How well do first-principles methods describe alpha-Sr2P2O7?

Volume: lab: 14.34 Å³/atom (diffraction) | calculated: DFT (r2SCAN) 14.44 Å³/atom; r2SCAN+rVV10 14.21 Å³/atom
Static dielectric constant: lab: 7.1 (α, ceramic, at microwave frequency) | calculated: DFT (r2SCAN) 8.95